Calculated properties

| Crystal | Space group | System | Functional | Result | observed |
|---|---|---|---|---|---|
| Cs3As2Cl9 | P-3m1 | - | r²SCAN+rVV10 | V/N 29 A^3/atom | - |
| BeMnAlO4 | Pnma | - | r²SCAN+U | ΔE$_f$ -2.8 eV per atom | - |
| tetragonal LiFeSiO$_4$ | I$\bar{4}$ | - | r²SCAN+U | density 3.02 g/cm^3 | - |
| orthorhombic YSc$_3$Rh | Pbcm | - | DFT-PBE | magnetic moment 0.1 μ_B/atom | - |
| orthorhombic LaNpF$_6$ | Amm2 | - | DFT (r2SCAN) | V/N 14 A^3/atom | - |
| UNCl | R-3m | - | hybrid DFT (HSE06) | theoretical energy band gap 1.3 eV | - |
| AgTcCl6 | P-1 | - | DFT (r2SCAN) | density 3.72 g/cm^3; decomposition energy (negative if stable) 13 meV atom⁻¹; cohesive energy 2.91 eV per atom; D(E$_F$) 0.40 per eV per atom | - |
| hexagonal TaBe$_2$B$_6$ | P6$_3$/mmc | - | DFT (r2SCAN) | theoretical energy band gap 0.0 eV | - |
| Ba3Ir4Cd4 | I-43m | - | DFT (r2SCAN) | V/N 26 A^3/atom | - |
| rhombohedral MnTiI$_4$ | R$\bar{3}$m | - | r²SCAN+U+rVV10 | max. atomic moment 4.62 μB; μ_0M_s 0.00 T; energy of the lowest non-ferromagnetic order relative to the ferromagnetic state -5 meV per magnetic atom | - |
| monoclinic ZnFeOCl$_3$ | P2$_1$ | - | r²SCAN+U+rVV10 | ΔE$_f$ -1.3 eV per atom | - |
| tetragonal CuZnAl$_4$Sb$_5$ | I$\bar{4}$ | - | DFT (r2SCAN) | density 4.75 g/cm^3; decomposition energy (negative if stable) 106 meV atom⁻¹; cohesive energy 3.07 eV per atom | - |
| rhombohedral NaLi$_2$AlF$_6$ | R3 | start: r²SCAN | G₀W₀@r²SCAN | minimum direct gap from r²SCAN-based G₀W₀ 13.54 eV; ΔE$_g$ (direct minus fundamental, G0W0 from r²SCAN) 0.11 eV | - |
| TiNiSi-type MnCoSi | - | transition: Curie | PBE force theorem, Monte Carlo | Curie temperature T$_C$ from force-theorem exchange parameters 575 K | - |
| Cs2Zn3TeS3 | Cc | - | DD-r²SCANH with spin-orbit coupling | excess of the smallest direct bandgap over the fundamental bandgap at the DD-r2SCANH level 0.00 eV | - |
| NaGaSi2O6 | C2/c | - | DFT (r2SCAN) | magnetic moment 0.0 μ_B/atom | - |
| CsCl-type cesium iodide | Pm$\bar{3}$m | - | r²SCAN+rVV10 | theoretical energy band gap 4.5 eV | optical gap 5.88 eV (9 K, three-photon spectroscopy) |
| orthorhombic BaDy$_2$NiO$_5$ | Pnma | - | a test of r²SCAN+U's magnetic order (no splitting calculated) | HSE06-calculated average altermagnetic (AM) splitting of opposite-spin bands 0.000 eV | - |
| tetragonal NaClO$_4$ (sodium perchlorate) | I4$_1$/a | - | DFT (r2SCAN) | ΔE$_f$ -0.6 eV per atom | NaClO4 (Cmcm): formation enthalpy -383.3 kJ/mol (298 K) |
| LuFe2Ge2 | I4/mmm | - | DFT (r2SCAN) | ΔE$_f$ -0.4 eV per atom | - |
| tetragonal TmYbPt$_6$B$_2$ | P4mm | - | DFT-PBE | density 16.01 g/cm^3; decomposition energy (negative if stable) -1 meV atom⁻¹; D(E$_F$) 0.68 per eV per atom | - |
| Sr2VWO6 | P21/c | - | r²SCAN+U | ΔE$_f$ -2.9 eV per atom | - |
| rosiaite-type manganese antimonate | - | - | DFT (r2SCAN) | modulus of rigidity 59 GPa; Young's modulus E 155 GPa | - |
| orthorhombic Al$_3$BN$_4$ | Pmn2$_1$ | - | hybrid DFT (HSE06) | theoretical energy band gap 5.8 eV | - |
| orthorhombic RbCuHgF$_6$ | Imma | - | DFT (r2SCAN) | ΔE$_f$ -2.0 eV per atom | - |
| monoclinic CaZn$_2$F$_6$ | C2/m | - | DFT (r2SCAN) | density 3.88 g/cm^3; cohesive energy 4.25 eV per atom | - |
| trigonal NaTaSb$_2$O$_6$ | P$\bar{3}$1c | - | DFT (r2SCAN) | bulk elastic modulus 26 GPa | - |
| tetragonal Na$_2$CoP | P4/nmm | - | DFT (r2SCAN) | V/N 22 A^3/atom | - |
| monoclinic MgBe$_2$H$_6$ | C2 | - | DFT (r2SCAN) | density 0.95 g/cm^3; cohesive energy 2.72 eV per atom | - |
| orthorhombic RaBaTi$_2$Se$_6$ | Pmc2$_1$ | spin-paired calculation | HSEsol | theoretical minimum direct band gap 0.42 eV; density 6.00 g/cm^3 | - |
| orthorhombic LuSi (lutetium monosilicide) | Pnma | - | DFT (r2SCAN) | modulus of rigidity 77 GPa; Young's modulus E 185 GPa | - |
| rhombohedral TiVO$_3$ | R3c | - | r²SCAN linear response | energy width of the spin-wave dispersion from a linear-response (LR) calculation 81 meV; Curie-Weiss temperature from linear response -373 K; spin-wave velocity v$_{sw}$ from linear-response theory 25.1 km/s; mean-field Néel temperature T_N from linear-response theory 378 K | - |